First-principles data

When Al6Ga2N4SbAs3 (No. 8) is calculated with PET-OMat-S (machine-learned potential), the energy of formation is -0.4 eV per atom. When Cs2NaLaCl6 (Fm-3m) is measured, the formation enthalpy is -2391 kJ/mol (ideal cryolite (elpasolite), cubic, single crystal, 298 K, solution calorimetry with thermochemical cycle). When elpasolite Cs2NaLaCl6 (Fm-3m) is calculated with PBEsol+D3(BJ), the energy of formation is -2.4 eV per atom. We ran MACE-MPA-0 (machine-learned potential) on BaAg3In (I4mm) (remark: doubtful: it relaxed to a cell whose proportions differ from the given one's by over 8%) and found that its energy of formation is -0.2 eV per atom. We ran DFT-LDA on InTaO3 (C2/m) (remark: doubtful: it includes the strain energy of another functional's geometry) and found that its energy of formation is -2.5 eV per atom. When Mg3AgIn12 (P4/mmm) is calculated with r²SCAN, the energy of formation is 0.0 eV per atom. When ZnCdSn2O6 (R3) is calculated with GGA-PBEsol, the energy of formation is -1.6 eV per atom. When AgKCsSb (No. 40) is calculated with GGA-PBEsol, the energy of formation is -0.4 eV per atom. We ran GGA-PBEsol on In2BaTe4 (No. 125) and found that its energy of formation is -0.8 eV per atom. When Zn4Au2Zr3 (No. 12) is calculated with PET-OMat-S (machine-learned potential), the energy of formation is -0.4 eV per atom. We ran GGA-PBEsol on Tl2KBr3 (No. 71) and found that its energy of formation is -1.2 eV per atom. We ran GGA-PBEsol on Al2LiSc2 (No. 127) and found that its energy of formation is -0.2 eV per atom. We ran PET-OMat-S (machine-learned potential) on Hf2Sr2PbBaS8 (No. 38) and found that its energy of formation is -1.6 eV per atom. When Al5InP3As3 (No. 156) is calculated with GGA-PBEsol, the energy of formation is -0.3 eV per atom. When Nb2ScLuO8 (No. 3) is calculated with GGA-PBEsol, the energy of formation is -3.2 eV per atom. We ran GGA-PBEsol on Li3NaC4N4 (No. 6) and found that its energy of formation is -0.2 eV per atom. We ran r2SCAN+SOC on AlPd3 (No. 140) (remark: doubtful: it includes the strain energy of another functional's geometry) and found that its energy of formation is -0.6 eV per atom. When BiSb2GaTe6 (No. 1) is calculated with r2SCAN+rVV10 (remark: doubtful: it includes the strain energy of another functional's geometry), the energy of formation is -0.2 eV per atom. When MgCsI3 (No. 194) is calculated with PET-OMAD-S (machine-learned potential), the energy of formation is -1.4 eV per atom. When AgCu5O2 (No. 8) is calculated with r²SCAN, the energy of formation is -0.2 eV per atom. When Cs4Cl3Br (I4/mmm) is calculated with revTPSS (remark: doubtful: it includes the strain energy of another functional's geometry), the energy of formation is -2.0 eV per atom. We ran r2SCAN+rVV10 on ziesite (V2Cu2O7) (remark: not the ground state) and found that its energy of formation is -1.9 eV per atom. We ran MS0 on V2Sr2BaO8 (No. 160) (remark: doubtful: it includes the strain energy of another functional's geometry) and found that its energy of formation is -3.0 eV per atom. When GaAl3Ge4O14 (No. 1) is calculated with r²SCAN, the energy of formation is -2.4 eV per atom. We ran BEEF-vdW on Pb4SrSe2S3 (No. 71) and found that its energy of formation is -0.9 eV per atom. We ran r²SCAN on Sc4PdNi3 (R-3m) and found that its energy of formation is -0.6 eV per atom. We ran SevenNet-0 (machine-learned potential) on Ni10TiTa (No. 12) and found that its energy of formation is -0.3 eV per atom. When In2Zn5Te8 (No. 119) is calculated with PET-OMAD-S+D3(BJ) (machine-learned potential), the energy of formation is -0.3 eV per atom. When Tl2GeF6 (Fm-3m) is calculated with HSE (remark: doubtful: it includes the strain energy of another functional's geometry), the energy of formation is -2.4 eV per atom. We ran HSE on Y2Sb4O8BrCl (I4/mmm) (remark: doubtful: it includes the strain energy of another functional's geometry) and found that its energy of formation is -2.1 eV per atom. We ran DFT-LDA on Pt3SnS4Se4 (No. 8) (remark: doubtful: it includes the strain energy of another functional's geometry) and found that its energy of formation is -0.4 eV per atom. We ran HSE on Au6La5Ca (No. 71) (remark: doubtful: it includes the strain energy of another functional's geometry) and found that its energy of formation is -0.8 eV per atom. When Mo2Se3Te (P2/m) is calculated with DFT-LDA (remark: doubtful: it includes the strain energy of another functional's geometry), the energy of formation is -0.6 eV per atom.